DFT results

* anti-CdI2-type Ti2O in P-3m1: PBE atomic volume 12.3 Å3/atom
* GeSb2Se2Te2 in R3m: r²SCAN+rVV10 atomic volume 28.5 Å3/atom
* hafnium silicate in C2: PET-OMat-S (machine-learned potential) atomic volume 19.7 Å3/atom; vs lab value: HfSiO4 (I41/amd): volume 10.73 Å³/atom (diffraction)
* wurtzite indium nitride: CHGNet 0.3.0 (machine-learned potential) atomic volume 16.1 Å3/atom; vs lab value: volume 15.39 Å³/atom (diffraction)
* corundum-type indium oxide: PBEsol+D3(BJ) atomic volume 12.8 Å3/atom; vs lab value: volume 12.61 Å³/atom (diffraction)
* GaIn3As4 in Pmm2: PET-OMat-S+D3(BJ) (machine-learned potential) atomic volume 27.1 Å3/atom
* O6PbSi2Sr in P4/mmm: PBEsol atomic volume 10.0 Å3/atom
* CGeSi2 in I-42d: SevenNet-0 (machine-learned potential) atomic volume 14.9 Å3/atom
* ordered Mg0.5Cd0.5O in P-4m2: MACE-MPA-0+D3(BJ) (machine-learned potential) atomic volume 14.1 Å3/atom
* niobium phosphide in P-6m2: PET-OMAD-S (machine-learned potential) atomic volume 15.5 Å3/atom
* RuO2 in Pa-3: PBEsol atomic volume 9.3 Å3/atom; vs lab value: RuO2 (P42/mnm): volume 10.45 Å³/atom (diffraction)
* In3Al2As2P3 in Cm: SevenNet-0 (machine-learned potential) atomic volume 25.0 Å3/atom